Calculated properties

1. CuNi14V (space group P4/mmm): r²SCAN volume per atom 10.7 Å³ per atom
2. AgF6LiRh (space group P-31c): r²SCAN volume per atom 12.6 Å³ per atom
3. NbRu2Sn (space group I4/mmm): r²SCAN volume per atom 16.1 Å³ per atom
4. BiCaCr2O8 (space group F222): r2SCAN+U volume per atom 13.8 Å³ per atom
5. Sr2InVO6 (space group Fm-3m): r²SCAN volume per atom 12.6 Å³ per atom
6. O12Rb2Sb3U (space group R-3m): r²SCAN volume per atom 16.2 Å³ per atom
7. AlCePt (space group Pnma): r²SCAN volume per atom 20.9 Å³ per atom [measured: volume 20.89 Å³/atom (diffraction)]
8. PbYbCuSe3 (space group Cmcm): r²SCAN volume per atom 24.1 Å³ per atom
9. Ni2NpS4Tl2 (space group C2/m): r²SCAN volume per atom 22.3 Å³ per atom
10. NH4AlBr4 (space group I41/a): r2SCAN+rVV10 volume per atom 20.4 Å³ per atom
11. HO2Pm (space group P2_1/m): r²SCAN volume per atom 12.3 Å³ per atom
12. C34H28O2 (space group P-1): r2SCAN+rVV10 volume per atom 9.2 Å³ per atom